First-principles data

compound	symmetry	system	method	remark	calculated direct band gap [eV]	measured
wurtzite boron phosphide	-	-	GW (G₀W₀@LDA)	-	3.623	BP (F-43m): smallest direct gap 4.25 eV (film, photo- and electroreflectance)
ordered In0.4Ga0.4Al0.2As	#160	+1% uniaxial strain along [11-20]	DFT-PBEsol	doubtful: the gap is so narrow that the bands may be crossed or inverted	0.037	-
Bi2SeTe2	-	isolated sheet	HSEsol	-	1.666	-
tetragonal perovskite strontium hafnate	-	-2.25% biaxial strain in the (001) plane, other dimensions held	DFT-PBEsol	-	4.074	SrHfO3 (Pnma): band gap 6.1 eV (film, spectroscopic ellipsometry)
ordered W0.2Mo0.8S2	#8	+1% biaxial strain in the (100) plane	DFT (LDA)	-	1.242	W0.2Mo0.8S2 (alloy, P63/mmc): optical gap 1.82 eV (monolayer, PL emission energy, photoluminescence)
ordered Mo0.5W0.5S2	-	isolated sheet	DFT (LDA)	-	1.708	-
tetragonal zirconia	-	-0.8% biaxial strain in the (001) plane	DFT (LDA)	-	4.112	ZrO2 (tetragonal, P42/nmc): smallest direct gap 5.87 eV (film, nanostructure, 5 nm layers in Al2O3 nanolaminate, Al2O3 absorption subtracted, optical transmission and reflection)
ordered Ge0.125Si0.875	#115	-3% biaxial strain in the (001) plane, other dimensions held	GW (G₀W₀@PBE)	-	1.165	-
ordered GaTe0.5S0.5	#69	-	DFT-r2SCAN	doubtful: the gap is so narrow that the bands may be crossed or inverted	0.064	-
boron nitride	#42	at 4 GPa	AM05	-	4.461	BN (hexagonal (layered), P63/mmc): smallest direct gap 6.42 eV (film, 300 K, photocurrent excitation spectroscopy)
cubic perovskite barium zirconate	-	+2% biaxial strain in the (111) plane, other dimensions held	HSE06@PBE	-	5.035	unstrained BaZrO3 (cubic perovskite, Pm-3m): smallest direct gap 4.89 eV (UV-visible transmittance)
Ga2AlAs3	#156	+2.4% biaxial strain in the (0001) plane, other dimensions held	HSE06@PBE	-	1.056	-
gallium oxide	#15	on the lattice of Ru2O3	HSE06+D3(BJ)	-	3.364	unstrained Ga2O3 (β, monoclinic, C2/m): smallest direct gap 4.76 eV
cubic strontium titanate	-	-	DFT-PBE	-	2.175	smallest direct gap 3.75 eV (cubic perovskite, Γ-Γ)
GaBS2	#187	-2.4% biaxial strain in the (0001) plane	rev-vdW-DF2	-	2.699	-
NbSbO5	Cc	-1.6% biaxial strain in the (001) plane	TPSS	-	2.352	-
SrMg2Bi2	#164	-	DFT-PBEsol	-	0.512	-
SnPt2S6	#164	+1% biaxial strain in the (0001) plane	DFT (LDA)	doubtful: the gap is so narrow that the bands may be crossed or inverted	0.982	-
tetragonal hafnium oxide	-	-	SCAN	-	5.214	HfO2 (phase not stated): smallest direct gap 5.9 eV
Cd4TeS3	P-43m	+2.4% uniaxial strain along [111]	DFT-HSE06	-	1.366	-
LaLuO3	C2/m	-	PBE0@PBE	-	6.523	LaLuO3 (perovskite, Pnma): optical gap 5.6 eV
Ag2CuBr3	#164	-	DFT-HSE06	-	1.886	-
YAlGa2N4	I-4	-0.8% uniaxial strain along [001]	HSE06@PBE	-	3.708	-
aluminum niobate	#14	-	revTPSS	-	2.228	-